Computed values

compound, symmetry, case, method, remark, result, measured
SnSi2Ge3, P3m1, -, DFT-PBEsol, -, density of states within about 0.2 eV of the Fermi energy 0.058 states/eV per atom, -
Y2TaNbO8, C2, "uniaxial ε_[001] = +1.5%, ε⊥ = 0", DFT-HSE06, -, theoretical minimum direct band gap 5.495 eV, -
Fe2CoPd, Pmmm, -, DFT-PBE, -, magnetic moment per atom 1.90 μ_B/atom, -
YNbO4, P21/c, -, DFT-PBE, doubtful: the differences between the cells may be largely numerical noise or rounding, CBM effective mass 0.70 mₑ, -
CsCl-type CoSi, Pm-3m, -, DFT-PBE, -, cell length a 2.785 Å; D_calc 6.691 g/cm3; average nearest-neighbour interatomic distance 2.412 Å, "CoSi (cubic, P213): density 6.6 g/cm³"
antifluorite K2Te, -, +1% (110) biaxial strain, DFT-PBE, -, total energy per atom referenced to zero strain 0.665 meV per atom; mean in-plane stress (negative in compression) 0.230 GPa, -
wurtzite ZnTe, P63mc, -, DFT-PBEsol, -, cell volume per atom 27.8 Å3/atom, volume 27.59 Å³/atom (diffraction)
Cs6ZnSnS6, Cm, -, PET-MAD-S 1.6 (machine-learned potential), without LO-TO splitting, top zone-centre optical mode 347 cm-1, -
cubic PbHfO3, Pm-3m, -, rSCAN, -, cell volume per atom 13.9 Å3/atom, "PbHfO3 (Pbam): volume 14.10 Å³/atom (100 K, diffraction)"
Fe, Fm-3m, -, DFT-PBEsol, doubtful, bulk modulus B 278 GPa, Fe (Im-3m): bulk modulus 170 GPa (isothermal)
ordered Sn0.5Ge0.5, P63/mmc, -, DFT (LDA), -, cell volume per atom 23.0 Å3/atom, -
PtPdTi2Ge4, Pm, -, DFT-PBE, -, average of the 10 shortest interatomic distances from the Ti site 2.791 Å, -
CsCl-type LiPd, Pm-3m, -, DFT-PBEsol, -, density of states within about 0.2 eV of the Fermi energy 0.344 states/eV per atom; average electron speed at the Fermi level 7.555 10⁵ m/s; Voigt–Reuss–Hill shear modulus 34.12 GPa; VRH-averaged elastic modulus E 90.48 GPa; E − E(P-6m2) 40.97 meV per atom; VRH Poisson's ratio 0.326, -
YCo2Si2, I4/mmm, -, BLYP, -, density of states within about 0.2 eV of the Fermi energy 0.566 states/eV per atom, -
Al3PAs2, P3m1, -, PBE+D3, -, CBM effective mass 0.33 mₑ, -
NaZnCO3F, P-6m2, -, SevenNet-l3i5 (machine-learned potential), -, formation energy -1.73 eV/atom, -